DFT results

[LDA] C15 V2Ta (space group Fd-3m), (001)-plane biaxial strain: +1%: cell volume per atom = 14 Å³/atom; vs lab value: unstrained V2Ta (Fd-3m): volume = 15.29 Å³/atom (diffraction)
[r²SCAN] gamma-AlTi (space group P4/mmm), m/n superlattice, m = 1, n = 1: cell volume per atom = 16 Å³/atom
[PBEsol] fluorite-type NbH2 (space group Fm-3m): cell volume per atom = 8 Å³/atom; vs lab value: volume = 7.92 Å³/atom (diffraction)
[r²SCAN] HgBaO2 (space group R-3m), (0001)-plane biaxial strain: -1.5%: cell volume per atom = 23 Å³/atom; vs lab value: unstrained HgBaO2 (P6322): volume = 20.59 Å³/atom (diffraction)
[LDA] AlB2-type YB2: cell volume per atom = 12 Å³/atom; vs lab value: volume = 12.12 Å³/atom (diffraction)
[PET-OMAD-S (machine-learned potential)] cubic SrF2: cell volume per atom = 16 Å³/atom; vs lab value: volume = 16.26 Å³/atom (diffraction)
[MEAM (force field)] Mo, at a pressure of 15 GPa: cell volume per atom = 15 Å³/atom; vs lab value: Mo (Im-3m) at ambient pressure: volume = 15.57 Å³/atom (diffraction)
[r²SCAN] AlPt2Ti (space group P4mm): cell volume per atom = 16 Å³/atom
[LDA] CuAu-type In0.5Ga0.5P: cell volume per atom = 22 Å³/atom
[PW91] wurtzite ZnO (space group P63mc), -1% biaxial strain in the (0001) plane: cell volume per atom = 12 Å³/atom; vs lab value: unstrained ZnO (P63mc): volume = 11.80 Å³/atom (diffraction)
[PBEsol] GaN, (11-20)-plane biaxial strain: -0.8%: cell volume per atom = 11 Å³/atom; vs lab value: unstrained GaN (P63mc): volume = 11.52 Å³/atom (diffraction)
[PBEsol] Zr4C3N (space group Pm-3m): cell volume per atom = 13 Å³/atom